Calculated properties

## trigonal Mg2BeCd3S6 (space group P3m1)
PBEsol results
hole effective mass (harmonic mean over directions): 0.494 m_e
polycrystalline shear modulus in the Voigt-Reuss-Hill approximation: 16.97 GPa
aggregate Young's modulus Y (VRH): 46.71 GPa
C11: 82.98 GPa
C12: 50.61 GPa

## cubic TlVBr6 (space group F-43m)
TASK results
remark: doubtful
hole effective mass (harmonic mean over directions): 1.486 m_e

## monoclinic TiSi2O6 (space group C2), +5.4% shear strain between [001] and [010]
r2SCAN results
remark: doubtful
hole effective mass (harmonic mean over directions): 2.286 m_e

## KTaO3 (space group Pm-3m), +0.5% biaxial strain in the (110) plane
r2SCAN results
remark: doubtful
hole effective mass (harmonic mean over directions): 1.480 m_e

## tetragonal carbon diselenide (CSe2) (space group P42/mnm), at 2 GPa
rVV10 results
remark: doubtful
hole effective mass (harmonic mean over directions): 0.580 m_e

## wurtzite-derived orthorhombic zinc tin nitride (space group Pna21)
r2SCAN results
hole effective mass (harmonic mean over directions): 0.235 m_e

## monoclinic ordered In0.5Ga1.5O3 (space group Cm)
r2SCAN results
remark: doubtful
hole effective mass (harmonic mean over directions): 1.627 m_e

## cubic KBaP (space group F-43m)
AK13 results
remark: doubtful
hole effective mass (harmonic mean over directions): 1.924 m_e

## monoclinic C6H10O6 (space group C2), at 4 GPa
r2SCAN+D3(BJ) results
hole effective mass (harmonic mean over directions): 2.101 m_e

## K2SrPbSi2O7 (space group P3)
vdW-DF3-opt1 results
remark: doubtful
hole effective mass (harmonic mean over directions): 7.928 m_e

## Tl2BaPb2Te4 (space group C2/m)
HLE17 results
hole effective mass (harmonic mean over directions): 0.567 m_e

## ZrO2 (space group P42/nmc)
r2SCAN results
remark: doubtful
hole effective mass (harmonic mean over directions): 1.522 m_e

## monoclinic KLiZn3O4 (space group Cm), +0.5% biaxial strain in the (001) plane
PBEsol results
hole effective mass (harmonic mean over directions): 1.014 m_e
strain energy E_s: 0.201 meV atom⁻¹
mean biaxial stress (tension positive): 0.613 GPa

## C8H6O4S2W (space group P-1), at 1 GPa
SOGGA results
hole effective mass (harmonic mean over directions): 3.344 m_e

## orthorhombic cesium orthovanadate (Cs3VO4) (space group Imm2), on the lattice of Cs3TaO4
HLE17 results
remark: doubtful
hole effective mass (harmonic mean over directions): 7.227 m_e

## orthorhombic Fr8ZrSnTe8 (space group Amm2)
PBEsol results
hole effective mass (harmonic mean over directions): 1.220 m_e

## BeGa2SiN4 (space group I-42m)
MS1 results
hole effective mass (harmonic mean over directions): 0.548 m_e

## monoclinic ordered Cs0.5Rb0.5NaCdO2 (space group C2), +2.4% biaxial strain in the (001) plane
r2SCAN results
hole effective mass (harmonic mean over directions): 1.447 m_e
strain energy E_s: 5.077 meV atom⁻¹
mean biaxial stress (tension positive): 1.788 GPa

## orthorhombic Sr2HfS4 (space group Pbam)
GLLB-SC results
hole effective mass (harmonic mean over directions): 0.728 m_e

## cubic methane (CH4) (space group I-43m), at 1 GPa
TASK results
remark: doubtful
hole effective mass (harmonic mean over directions): 1.861 m_e

## C20H16 (space group P-1), at 1.5 GPa
TPSS results
remark: doubtful
hole effective mass (harmonic mean over directions): 2.751 m_e

## monoclinic zinc tungstate (ZnWO4) (space group P2/c), on the lattice of MnWO4
PBEsol results
remark: doubtful
hole effective mass (harmonic mean over directions): 1.578 m_e

## trigonal Mg2Al2Se5 (space group P-3m1), at 1 GPa
rev-vdW-DF2 results
hole effective mass (harmonic mean over directions): 0.599 m_e

## trigonal CaCd3Se2Te2 (space group P3m1)
PBEsol results
hole effective mass (harmonic mean over directions): 0.396 m_e

## trigonal Ba3SrNb2O9 (space group P-3m1), +1.2% uniaxial strain along [11-20]
PBEsol results
remark: doubtful
hole effective mass (harmonic mean over directions): 1.798 m_e

## monoclinic AlB2N3 (space group C2/m), at 1.5 GPa
rev-vdW-DF2 results
remark: doubtful
hole effective mass (harmonic mean over directions): 1.025 m_e

## tetragonal bismuth oxyselenide (Bi2O2Se) (space group I4/mmm), +2.25% shear strain between [001] and [100]
r2SCAN results
remark: doubtful
hole effective mass (harmonic mean over directions): 0.518 m_e
observed: unstrained Bi2O2Se (I4/mmm): hole mass 0.3 m_e (single crystal, transverse, ARPES)

## Sr3TiSiO7 (space group I4mm)
r2SCAN results
remark: doubtful
hole effective mass (harmonic mean over directions): 5.083 m_e

## C19Cr2Fe3O19Sb2 (space group P-1), -3% uniaxial strain along [010], other dimensions held
r2SCAN results
remark: doubtful
hole effective mass (harmonic mean over directions): 3.959 m_e

## trigonal SrAg2C2O6 (space group P-3)
r2SCAN results
remark: doubtful
hole effective mass (harmonic mean over directions): 2.565 m_e

## cubic xenon (Xe) (space group Fm-3m), at 4 GPa
rVV10 results
hole effective mass (harmonic mean over directions): 0.745 m_e
polycrystalline shear modulus in the Voigt-Reuss-Hill approximation: 10.97 GPa
aggregate Young's modulus Y (VRH): 28.96 GPa
C11: 34.60 GPa
C12: 22.90 GPa

## monoclinic TlAgCdS2 (space group P2/c)
r2SCAN results
hole effective mass (harmonic mean over directions): 0.943 m_e